First-principles data

At the hybrid DFT (HSE06) level, monoclinic Lu$_3$Ru$_2$Zn$_4$ (space group C2/m) shows a density of states within about 0.2 eV of the Fermi energy of 0.365 states/eV per atom.

At the PET-OMat-S (machine-learned potential) level, CrPt4 (space group P-1) shows a formation enthalpy of -0.17 eV atom⁻¹.

According to DFT (r2SCAN), orthorhombic ScRu$_2$BP (space group Cmcm) has a density of states within about 0.2 eV of the Fermi energy of 0.449 states/eV per atom, a VRH shear modulus G of 65.86 GPa, a polycrystalline Young's modulus (Hill) of 178.1 GPa, a Poisson's ratio from the Hill-averaged bulk and shear moduli of 0.352, a v$_L$ (polycrystal) of 6.531 km s⁻¹ and a polycrystalline shear wave velocity of 3.119 km s⁻¹.

When VO (Fm-3m) is measured, the volume is 8.74 Å³/atom (diffraction). According to N12, rhombohedral vanadium monoxide (VO) (space group R$\bar{3}$m) (initialized in the R$\bar{3}$m phase) has a volume of 8.5 Å^3/atom.

According to DFT (r2SCAN), orthorhombic WTeO$_6$ (space group Cmmm) (+1.6% biaxial strain in (100), no Poisson relaxation) (remark: doubtful) has an orientationally averaged effective hole mass (harmonic average) of 1.682 m₀.

At the BEEF-vdW level, ScU3Cu8Si8 (space group I4mm) shows a magnetic moment per atom of 0.34 μB/atom.

At the LDA (VWN)+SOC level, cubic LiAu$_2$Al (space group Fm$\bar{3}$m) (keeping the ZrAu$_2$Al lattice) shows a calculated bandgap energy of 0.00 eV.

At the DFT-PBEsol level, orthorhombic Zr$_3$SnN (space group Cmcm) (keeping the Ti$_3$SnN lattice) shows a density of states within about 0.2 eV of the Fermi energy of 0.507 states/eV per atom, a VRH shear modulus G of 95.95 GPa, a polycrystalline Young's modulus (Hill) of 261.7 GPa, a Poisson's ratio from the Hill-averaged bulk and shear moduli of 0.364, a v$_L$ (polycrystal) of 6.967 km s⁻¹ and a polycrystalline shear wave velocity of 3.224 km s⁻¹.

According to DFT-PBEsol, trigonal Ba$_2$CaSb$_2$ (space group P$\bar{3}$m1) (keeping the Ba$_2$SrSb$_2$ lattice) has a K$_0$ of 25 GPa.

At the evGW0@r2SCAN level, triclinic C$_2$H$_6$N$_{10}$O$_2$ (space group P$\bar{1}$) shows a calculated bandgap energy of 6.35 eV.

At the PET-OMat-S (machine-learned potential) level, In4Al2N3P3 (space group P3m1) shows an elastic stiffness c44 of 27.90 GPa, a Poisson's ratio from the Hill-averaged bulk and shear moduli of 0.343, a v$_L$ (polycrystal) of 5.178 km s⁻¹, a polycrystalline shear wave velocity of 2.533 km s⁻¹ and a Debye temperature from elastic wave velocities of 317.2 K.

At the DFT-PBEsol level, orthorhombic MnPdNi$_5$ (space group Imm2) shows a density of states within about 0.2 eV of the Fermi energy of 1.354 states/eV per atom, a spin polarization near the Fermi level of -58.30 % and a largest local spin magnetic moment μ$_{spin}$ of 3.343 Bohr magnetons.

According to DD-RSH-CAM, monoclinic Al$_8$C$_2$S$_7$O (space group Cm) ((010) biaxial strain, ε = -1.5%) has a calculated bandgap energy of 3.55 eV.

According to r2SCAN+rVV10, HfNiGe (space group P4/nmm) (remark: doubtful: it includes the strain energy of another functional's geometry) has a formation enthalpy of -0.74 eV atom⁻¹.

According to DFT-PBEsol, monoclinic YNbS$_4$ (space group C2/c) has a formation enthalpy of -1.36 eV atom⁻¹.

At the EV93 level, rhombohedral HgIn$_4$P$_4$Se (space group R3m) (keeping the HgIn$_4$P$_4$S lattice) shows a m$_e$* of 0.09 m₀.